Li5Ca9(BO3)7F2 (P1): theory against experiment

Volume
- calculated, r2SCAN: 11.55 Å³/atom
- expt.: 11.63 Å³/atom (296 K, diffraction)